First-principles data

When Li$_2$BeI$_4$ in I$\bar{4}$ is calculated with r²SCAN+rVV10, the net magnetic moment μ is 0.0 μB per atom.
We ran r2SCAN meta-GGA on ZrW$_7$ in Im$\bar{3}$m and found that its computed bandgap is 0.0 eV.
When BaAgSF in P4/nmm is calculated with r2SCAN meta-GGA, the bulk elastic modulus is 58 GPa.
We ran r2SCAN meta-GGA on the (010) surface of Ti5Te8 in C2/m and found that its vacuum work function is 4.6 eV.
When SrMn2As2 in I4/mmm is calculated with r2SCAN meta-GGA, the largest atomic magnetic moment is 3.88 μB, the magnetic polarization J is 0.00 T and the energy advantage of parallel spin alignment over the best alternative arrangement is -445 meV per magnetic atom. Experiment gives SrMn2As2 (trigonal CaAl2Si2-type, P-3m1) an ordered moment of 3.6 μB (for Mn, neutron diffraction).
When NbO in Pm-3m is calculated with r2SCAN meta-GGA, the mass density is 7.23 g/cm^3, the signed distance to the hull of all other phases (positive above) is -51 meV/atom, the E$_{coh}$ is 6.85 eV atom⁻¹ and the D(E$_F$) is 0.35 per eV per atom. Measurements on it find a density of 7.3 g/cm³ (cubic, theoretical density) and a cohesive energy of 7.3 eV per atom (heat of atomization of crystalline solid).
We ran derived from r²SCAN and from diffusion Monte Carlo on cohesion (with LDA's fixed nodes) on CaAl2O4 in P21/m and found that its volumetric cohesive energy E$_{coh}$/V calculated with diffusion QMC is 0.602 eV/Å³.
When Ru$_7$IrO$_{16}$ in Immm is calculated with r2SCAN meta-GGA, the largest atomic magnetic moment is 0.70 μB, the magnetic polarization J is 0.03 T, the modulus of the electron spin polarization P(E$_F$) is 6 % and the energy advantage of parallel spin alignment over the best alternative arrangement is -19 meV per magnetic atom.
We ran HSE06 hybrid DFT on zinc-blende BeS in F-43m and found that its computed direct band gap is 6.80 eV.
We ran HSE06 hybrid DFT on ZrNF in P21/c and found that its computed direct band gap is 3.75 eV and its bandgap calculated with spin–orbit coupling (SOC) is 3.29 eV.
When Sr2H3I in P-3m1 is calculated with HSE06 hybrid DFT, the computed bandgap is 3.0 eV.
When LaRh$_3$B$_2$ in P6/mmm is calculated with r2SCAN meta-GGA, the mass density is 9.52 g/cm^3, the signed distance to the hull of all other phases (positive above) is 20 meV/atom, the E$_{coh}$ is 6.16 eV atom⁻¹ and the D(E$_F$) is 0.49 per eV per atom.
We ran r²SCAN+rVV10 on an As$_{16}$S$_{17}$(101) slab in P2 and found that its γ$_{surf}$ is 0.2 J m-2.
We ran PBEsol+DMFT at 600 K with a fixed double counting, paramagnetic on Ti$_6$Rh$_7$Al$_{16}$ in Fm$\bar{3}$m and found that its paramagnetic DMFT band gap is 0.0 eV, its DMFT mass enhancement is 1.18, its DMFT electronic specific heat coefficient per formula unit is 52.6 mJ/(mol K²), its largest DMFT instantaneous local moment m$_{inst}$ along the spin quantisation axis is 1.66 μB and its largest dynamically screened local magnetic moment along a single axis in the paramagnetic phase (DMFT) is 0.20 μB.
We ran r2SCAN meta-GGA on Li4Ni5O10 in P-1 and found that its bulk elastic modulus is 127 GPa.
When V$_3$Zn$_2$N in P4$_1$32 is calculated with r2SCAN meta-GGA, the modulus of elasticity in shear is 136 GPa and the modulus of elasticity is 336 GPa.
We ran r²SCAN+U on CaFeO(AsO4) in P212121 and found that its largest atomic magnetic moment is 3.83 μB, its magnetic polarization J is 0.00 T and its energy advantage of parallel spin alignment over the best alternative arrangement is -82 meV per magnetic atom.
We ran r2SCAN meta-GGA on Zr$_6$Pd$_7$Al$_{16}$ in Fm$\bar{3}$m and found that its mass density is 6.05 g/cm^3, its signed distance to the hull of all other phases (positive above) is -25 meV/atom, its E$_{coh}$ is 4.95 eV atom⁻¹ and its D(E$_F$) is 0.26 per eV per atom.
We ran DD-r²SCANH with spin-orbit coupling on Ga4SnS7 in Pmn21 and found that its computed bandgap is 3.8 eV. As measured, Ga4SnS7 (monoclinic, Pc) has a band gap of 3.1 eV.
We ran r2SCAN meta-GGA on W$_2$FeB$_2$ in Immm and found that its modulus of elasticity in shear is 200 GPa and its modulus of elasticity is 496 GPa.
We ran r2SCAN meta-GGA on the (11-21) surface of HfMnGe in P-62m and found that its γ$_{surf}$ is 1.8 J m-2.
When the (1-20) surface of Hf7N8 in P-1 is calculated with r2SCAN meta-GGA, the vacuum work function is 2.2 eV.
We ran r2SCAN meta-GGA on InAl2P3 in Cc and found that its mass density is 3.29 g/cm^3, its signed distance to the hull of all other phases (positive above) is 3 meV/atom and its E$_{coh}$ is 3.92 eV atom⁻¹.
When ordered Mg$_{0.5}$Cd$_{0.5}$Fe$_2$O$_4$ in F$\bar{4}$3m is calculated with PBEsol+DMFT at 600 K, the fraction of states at the poorer edge of the gap from a single magnetic species in dynamical mean-field theory is 42 %.